Simulation summary

Within r2SCAN, GeO6TaY (space group P42nm) (at the lattice parameters of ScGeTaO6) is found to have a ⟨d_NN⟩ of 1.908 Å and an average Y-site bond length (6 nearest neighbors) of 2.183 Å. Within rev-vdW-DF2, CrPt3S8 (space group C2/m) is found to have a net magnetic moment μ of 0.21 μB per atom. Within MACE-MPA-0 (machine-learned potential), Cr3FeHf2 (space group R-3m) is found to have a frequency of the lowest Γ-point optical mode (negative values denote imaginary frequencies) of 130.4 cm^-1. Within GLLB-SC, NbO6Pb2Y (space group C2/m) is found to have a theoretical bandgap energy of 4.10 eV. CGe4Si7 (space group P3m1) (+1.5% isotropic strain within the (0001) plane) was studied in PET-MAD-S 1.6 (machine-learned potential), where its strain energy per atom equals 5.121 meV/atom and its average in-plane stress (σ_xx + σ_yy)/2 (tensile > 0) equals 2.763 GPa. Within SOGGA, PbS2Zn (space group P4/mmm) is found to have a frequency of the lowest Γ-point optical mode (negative values denote imaginary frequencies) of -126.3 cm^-1. Ca3Ga3O14Sn2V (space group P321) was studied in PBEsol, where its theoretical bandgap energy equals 1.69 eV. In the lab, WO3 (P21/c) shows a formation enthalpy of -842.9 kJ/mol, or -2.184 eV/atom. Within PBEsol, tetragonal tungstia (space group P4/nmm) is found to have a ΔE_f of -2.18 eV atom⁻¹. zinc indate (space group Cmcm) was studied in PBEsol, where its strong-absorption edge at α = 10 × 10⁴ cm⁻¹ equals 2.662 eV, its spectral reflectance at 589 nm equals 18.71 %, its real part of the complex refractive index at 589 nm equals 2.488, its k (589 nm) equals 0.277, its real part of the complex refractive index at 193 nm equals 2.331 and its k (193 nm) equals 1.124. Within optB88-vdW, CH8N4O4Se (space group P-1) (remark: doubtful) is found to have a harmonic mean of the directional hole effective masses of 4.517 m₀. CdPb3Se4 (space group I4/mmm) (ordered, space group I4mm) was studied in PET-OMat-S (machine-learned potential), where its configurational energy (P4/mmm ordering taken as zero) equals 2.915 meV/atom. Within PBEsol, Fe2OsB3 (space group R32) is found to have an incompressibility of 327 GPa.